{"compound": "NbCd2C2", "space_group": "Imm2, #44", "method": "DFT-PBEsol", "atomic volume [A^3/atom]": 19}
{"compound": "KAuO2", "space_group": "Cmcm", "system": "+1% uniaxial strain along [001]", "method": "DFT-PBE", "unit-cell parameter a [Å]": 4.506, "cell length b [Å]": 11.98, "cell length c [Å]": 6.132, "theoretical density [g/cm^3]": 5.380, "mean nearest-neighbour (NN) spacing [Å]": 2.201, "min. K–1NN distance [Å]": 2.718, "lab value": "unstrained KAuO2 (Pmmm): density 7.06 g/cm³ (X-ray powder diffraction)"}
{"compound": "AlYInN3", "space_group": "Cm, #8", "method": "HSE06@PBE", "calculated VBM–CBM gap [eV]": 2.2}
{"compound": "Ga2NAs", "space_group": "R3m, #160", "method": "DFT (LDA)", "density of electronic states g(E) within roughly 0.2 eV on either side of the Fermi level [states/eV per atom]": 0.125}
{"compound": "GaAl2In2Y3N8", "space_group": "Cm, #8", "system": "-2.4% [100] uniaxial strain", "method": "PBE0+D3(BJ)", "calculated min. direct gap [eV]": 3.322}
{"compound": "Cr5B4C2", "space_group": "Cmmm, #65", "method": "DFT-PBE", "magnetic moment per atom [Bohr magnetons per atom]": 0.0}
{"compound": "BiSb3Te6", "space_group": "R3m, #160", "method": "DFT (LDA)", "formation enthalpy [eV per atom]": -0.1}
{"compound": "AlFe2W", "space_group": "I4/mmm, #139", "method": "LDA (VWN)", "magnetic moment per atom [Bohr magnetons per atom]": 0.0}
{"compound": "VN", "space_group": "P63mc", "method": "DFT-PBE", "remark": "doubtful", "formation enthalpy [eV per atom]": -0.8, "lab value": "VN (face centred cubic, Fm-3m): formation enthalpy -218 kJ/mol, or -1.13 eV/atom"}
{"compound": "NbMoN2", "space_group": "P-3m1", "method": "PET-OMat-S (machine-learned potential)", "remark": "without LO-TO splitting", "highest Γ-point phonon frequency [cm⁻¹]": 506}
{"compound": "Co3GeSnS2", "space_group": "R-3m, #166", "method": "PET-OMat-S (machine-learned potential)", "remark": "without LO-TO splitting", "highest Γ-point phonon frequency [cm⁻¹]": 411}
{"compound": "Cd2SeTe", "space_group": "R3m", "method": "bond-order (force field)", "Voigt–Reuss–Hill shear modulus [GPa]": 17.63, "VRH-averaged elastic modulus E [GPa]": 46.61, "C11 [GPa]": 68.33, "C12 [GPa]": 35.90, "C13 [GPa]": 28.27, "C33 [GPa]": 72.19}
{"compound": "NiCoNbSi2", "space_group": "I-4m2, #119", "system": "at the lattice parameters of HfCoNiSi2", "method": "DFT-PBEsol", "density of electronic states g(E) within roughly 0.2 eV on either side of the Fermi level [states/eV per atom]": 0.656, "spin polarisation near the Fermi level [%]": -1.34, "largest atomic spin magnetic moment [μ_B]": 0.503}
{"compound": "Sn2NaAs2", "space_group": "R-3m, #166", "method": "PET-OMAD-S (machine-learned potential)", "atomic volume [A^3/atom]": 25, "lab value": "volume 25.55 Å³/atom (diffraction)"}
{"compound": "HfN", "space_group": "P63/mmc", "system": "+0.8% uniaxial strain along [0001]", "method": "DFT-r2SCAN", "remark": "doubtful", "mean Fermi speed [10⁵ m/s]": 6.819}
{"compound": "ordered Zr0.25Ti0.75Si0.75Ge0.25", "space_group": "Pm, #6", "system": "(001) biaxial strain, ε = -4.5%", "method": "DFT-PBEsol", "unit-cell parameter a [Å]": 4.863, "cell length b [Å]": 3.476, "cell length c [Å]": 7.398, "theoretical density [g/cm^3]": 5.485, "mean nearest-neighbour (NN) spacing [Å]": 2.445, "min. Zr–1NN distance [Å]": 2.550}
{"compound": "GaIn2P3", "space_group": "Imm2, #44", "system": "-0.75% [100] uniaxial strain", "method": "MACE-MPA-0 (machine-learned potential)", "elastic strain energy [meV atom⁻¹]": 0.374, "uniaxial stress (tension positive) [GPa]": -0.650}
{"compound": "CdLu2S4 thiospinel", "method": "DFT-PBE", "calculated min. direct gap [eV]": 1.222, "lab value": "band gap 2.5 eV (powder, 300 K, optical)"}
{"compound": "Bi4Mn2MgCa", "space_group": "Pmm2, #25", "system": "2 GPa", "method": "DFT-PBEsol", "longest Mg bond length in the first coordination shell [Å]": 3.370, "volume change [%]": -4.367}
{"compound": "Co3Ti3GeSi2", "space_group": "P-62m, #189", "method": "DFT-PBEsol", "C33 [GPa]": 300.4, "C44 [GPa]": 122.4, "νH": 0.279, "polycrystalline longitudinal sound velocity [km s⁻¹]": 7.155, "transverse elastic wave velocity in the polycrystal [km s⁻¹]": 3.960, "elastic-constant Debye temperature TD [K]": 561.0}
{"compound": "WSnS2Se2", "system": "nanosheet", "method": "DFT-r2SCAN", "vacuum work function [eV]": 5.9}
{"compound": "AuScGe", "space_group": "P63mc, #186", "method": "PET-OMAD-S (machine-learned potential)", "atomic volume [A^3/atom]": 18, "lab value": "volume 18.34 Å³/atom (diffraction)"}
{"compound": "α-LiH2N", "space_group": "I-4", "method": "DFT-PBEsol", "average electron effective mass [m_0]": 0.55}
{"compound": "Ge13Si", "space_group": "R3m", "system": "+3% biaxial strain in the (10-10) plane", "method": "DFT-r2SCAN", "elastic strain energy [meV atom⁻¹]": 19.98, "avg. in-plane stress (+ = tension) [GPa]": 4.397}
{"compound": "TlCr2", "space_group": "I4/mmm, #139", "system": "(001) biaxial strain, ε = +3%", "method": "PET-MAD-S 1.6 (machine-learned potential)", "min. optical phonon freq. at Γ (imag. as negative) [cm⁻¹]": 60.60}
{"compound": "CdGa2Bi2", "space_group": "Cmmm", "system": "on the lattice of CdAl2Bi2", "method": "vdW-DF2", "density of electronic states g(E) within roughly 0.2 eV on either side of the Fermi level [states/eV per atom]": 0.532}
{"compound": "Fe4O3S3", "space_group": "R32, #155", "method": "PET-OMat-S (machine-learned potential)", "remark": "not the ground state; without LO-TO splitting", "highest Γ-point phonon frequency [cm⁻¹]": 495}
{"compound": "AuNbZrLi", "space_group": "Pmm2, #25", "method": "DFT-r2SCAN", "atomic volume [A^3/atom]": 18}
{"compound": "Pb4Zn4CoY2", "space_group": "Pmm2, #25", "system": "(010) biaxial strain, ε = +2%", "method": "DFT-PBE", "longest Pb bond length in the first coordination shell [Å]": 3.590, "out-of-plane strain normal to (010) [%]": -1.839}
{"compound": "Ti4LaBa2NaO12", "space_group": "P4/mmm, #123", "method": "DFT-r2SCAN", "remark": "doubtful", "hole effective mass (harmonic mean over directions) [m_0]": 2.144}
{"compound": "LuBiAl2O6", "space_group": "P4/mmm", "method": "DFT-HSE06", "calculated min. direct gap [eV]": 4.303}
{"compound": "InSc2YN4", "space_group": "P4mm, #99", "method": "DFT-PBE", "C13 [GPa]": 110.4, "C33 [GPa]": 244.2, "C44 [GPa]": 122.7, "νH": 0.228, "polycrystalline longitudinal sound velocity [km s⁻¹]": 7.450, "transverse elastic wave velocity in the polycrystal [km s⁻¹]": 4.420}